Calculated properties

With SCAN, we obtain for Sn$_{2}$S$_{2}$SeTe in P3m1 an electronic DOS in a window of about ±0.2 eV centered on the Fermi energy of 0.216 states/eV per atom.

With GGA-PBEsol, we obtain for Ga$_{2}$Al$_{2}$Sb$_{3}$P in P3m1 ((0001)-plane biaxial strain: -1.5%) (remark: doubtful: the gap is so narrow that the bands may be crossed or inverted) a theoretical minimum vertical band gap of 0.052 eV.

With GGA-PBE, we obtain for a sheet of SnMoS4 (-1% biaxial strain in its plane) a work function φ of 5.91 eV.

Calculations on vanadium tantalum silicide (VTaSi$_{2}$) in Pmmm (at a pressure of 10 GPa) with GGA-PBE yield an average volume per atom of 13.7 Å3/atom.

Calculations on sodium manganese oxide (Na$_{2}$MnO$_{3}$) in C2/m with LDA (remark: not the ground state) yield an average volume per atom of 9.9 Å3/atom.

As measured, RuSc (Pm-3m) has a density of 7.4 g/cm³ (B2) and a = 3.203 Å (experimental lattice constant quoted from earlier work). Calculations on CsCl-type RuSc with GGA-PBEsol yield a density ρ of 7.625 g/cc, a ⟨d$_{NN}$⟩ of 2.744 Å, an a of 3.168 Å and a ⟨d$_{NN}$⟩ (Sc site, 8-fold coordination) of 2.744 Å.

Calculations on TiW in Cmmm (+2.4% shear strain between [010] and [100]) with PET-MAD-S 1.6 (machine-learned potential) (remark: without LO-TO splitting) yield a highest Γ-point phonon frequency of 226 cm⁻¹.

With GGA-PBE, we obtain for TiRu3Al6 in Amm2 (at 5 GPa) a theoretical band gap of 0.00 eV.

Calculations on hafnium tantalum carbide (HfTa$_{3}$C$_{4}$) in Pm$\bar{3}$m with r²SCAN yield a lowest zone-center optical phonon frequency (negative if imaginary) of 149.6 cm⁻¹.

Calculations on Pb2NiWO6 in Fm-3m with HSE yield a magnetic moment per atom of 0.20 μB/atom.

Calculations on Sc3Ga2AlN6 in C2/m with GGA-PBEsol yield a density ρ of 5.220 g/cc, a ⟨d$_{NN}$⟩ of 2.061 Å, an a of 10.21 Å, a lattice parameter b of 3.109 Å, a cell parameter along the c axis of 8.490 Å and a ∠(a, c) of the conventional cell of 114.5 deg.

Calculations on magnesium gallium arsenide (Mg$_{3}$GaAs) in Pm$\bar{3}$m with r²SCAN yield a ν$_{VRH}$ of 0.301, a longitudinal sound speed in the polycrystalline material of 4.853 km s⁻¹, an aggregate shear-wave velocity V$_{S}$ of 2.591 km s⁻¹ and an elastic Debye temperature θ$_{D}$ of 297.0 K.

Calculations on magnesium iron arsenide (MgFe$_{4}$As$_{10}$) in R3m with GGA-PBE yield a magnetic moment per atom of 0.44 μB/atom.

With GGA-PBEsol, we obtain for Ga5PAs4 in R3m a harmonic average of the effective mass of holes over crystal directions of 0.099 m0.

With LDA, we obtain for WReSe3Te in P3m1 a theoretical band gap of 0.00 eV.

Calculations on barium hafnium hydride (BaHfH$_{6}$) in R$\bar{3}$m (at a pressure of 6 GPa) with r²SCAN yield an average volume per atom of 8.6 Å3/atom.

Calculations on the Sc-V-Mo compound ScVMo$_{2}$ in P2/m with r²SCAN yield an electronic DOS in a window of about ±0.2 eV centered on the Fermi energy of 0.920 states/eV per atom and a mean Fermi velocity ⟨v$_{F}$⟩ of 3.997 10⁵ m/s.

With r²SCAN, we obtain for mercury lead oxide (HgPbO$_{3}$) in R32 ((0001)-plane biaxial strain: +1%) an a of 5.900 Å, a cell parameter along the c axis of 14.69 Å, a density ρ of 10.25 g/cc, a ⟨d$_{NN}$⟩ of 2.221 Å, a shortest bond length from Hg to its first coordination sphere of 2.271 Å and a longest Hg bond length in the first coordination shell of 2.271 Å.

Calculations on a freestanding sheet of In$_{5}$GaTe$_{2}$Se$_{4}$ with GGA-PBE (remark: doubtful) yield an electron affinity (EA) of 4.35 eV.

Experiment gives InTe (P63/mmc) a band gap of 1.8 eV (film, 2 layers, scanning tunnelling spectroscopy). With LDA, we obtain for InTe in P63/mmc (+1.5% uniaxial strain along [11-20], other dimensions held) a theoretical band gap of 0.00 eV.

Calculations on tantalum molybdenum nitride (TaMo$_{2}$N$_{3}$) in P$\bar{3}$m1 (at a pressure of 9 GPa) with GGA-PBEsol yield an average volume per atom of 9.9 Å3/atom.

With TPSS, we obtain for manganese oxide (Mn$_{5}$O$_{8}$) in C2/m a magnetic moment per atom of 0.08 μB/atom.

With GGA-PBEsol, we obtain for hcp Au in P63/mmc (remark: doubtful) a ⟨d$_{NN}$⟩ of 2.859 Å and a ⟨d$_{NN}$⟩ (Au site, 12-fold coordination) of 2.886 Å.

With HSEsol, we obtain for a sheet of Ga2SeTe2 (remark: doubtful: this k-mesh is coarse for a metal) a work function φ of 5.24 eV.

With HSE, we obtain for Ge$_{5}$S$_{3}$Se$_{7}$ in P3m1 (cell parameters taken from Sn$_{5}$S$_{3}$Se$_{7}$) a theoretical band gap of 0.00 eV.

With SevenNet-l3i5 (machine-learned potential), we obtain for Li2AgSbBr6 in Fm-3m a lowest zone-center optical phonon frequency (negative if imaginary) of -173.1 cm⁻¹.

Calculations on calcium silver phosphide (CaAgP) in P$\bar{6}$2m (+1.5% strain applied along the [0001] axis) with GGA-PBE yield a mean strain normal to the load axis of -0.389 %.

When unstrained TiN (rock-salt (B1), Fm-3m) is measured, the band gap is 0 eV (a metal, no gap). Calculations on osbornite (TiN) (+2% strain along [001], no Poisson relaxation) with GGA-PBE yield a theoretical band gap of 0.00 eV.

Calculations on Pb$_{2}$MgS$_{2}$Se in P$\bar{3}$m1 with PET-OMat-S (machine-learned potential) yield an average volume per atom of 24.7 Å3/atom.

With GGA-PBE, we obtain for AgInOS in P3m1 an electronic DOS in a window of about ±0.2 eV centered on the Fermi energy of 0.393 states/eV per atom and a mean Fermi velocity ⟨v$_{F}$⟩ of 2.898 10⁵ m/s.

Calculations on the Fe-Pt-Ni compound FePtNi$_{6}$ in P4/mmm with GGA-PBE yield an electronic DOS in a window of about ±0.2 eV centered on the Fermi energy of 1.264 states/eV per atom, a spin polarization ratio near the Fermi energy of -67.07 % and a maximum atom-resolved spin moment of 2.873 μB.

Calculations on tungsten molybdenum nitride (WMo$_{7}$N$_{8}$) in P3m1 ((0001)-plane biaxial strain: -4.5%) with PET-OMAD-S (machine-learned potential) yield an average volume per atom of 9.3 Å3/atom.